Formula, Space group, System, Method, Calculated E_g [eV], observed
PbHfO3, R3c, start: r²SCAN, GW (G0W0@r2SCAN), 4.46, "PbHfO3 (perovskite, Pbam): band gap = 3.4 eV (optical measurement)"